With HSEsol, we obtain for lanthanum disilicide (LaSi2) (I41/amd) (constrained to the YSi2 lattice) a density of states within about 0.2 eV of the Fermi energy of 0.358 states/eV per atom. With evGW0@PBEsol, we obtain for Mg2GeTe4 (I-42m) (on the lattice of Mg2SiTe4) a theoretical band gap of 2.1 eV. With r²SCAN, we obtain for Cu3P2O8 (P-1) (remark: not the ground state) a unit-cell parameter a of 4.848 angstrom, a b-axis lattice constant of 5.345 angstrom, a c-axis length of 6.176 angstrom, a density ρ of 4.449 g/cm³ and a mean NN distance of 1.629 angstrom. When it is measured, a = 4.857, b = 5.292, c = 6.159 Å (powder X-ray diffraction, on the paper's own axes). With r2SCANh+SOC, we obtain for RbIBr2 (R-3m) (+2.4% uniaxial strain along [0001], other dimensions held) a theoretical band gap of 2.7 eV. With GGA-PBEsol, we obtain for AgPd2Ge (P4/mmm) a V/N of 15 Å³/atom. Calculations on Ti3Si4C7 (R3m) (+2.4% biaxial strain parallel to (0001), zero out-of-plane strain) with HLE16 yield a directional harmonic mean hole mass ⟨1/m_h*⟩⁻¹ of 2.912 m_e. With BLYP, we obtain for hafnium diselenide (HfSe2) (Pca21) a directional harmonic mean hole mass ⟨1/m_h*⟩⁻¹ of 0.284 m_e. Calculations on SiAl2C (R-3m) with MACE-MPA-0 (machine-learned potential) yield a stiffness matrix element C44 of 7.87 GPa and a Hill-averaged Poisson ratio of 0.361.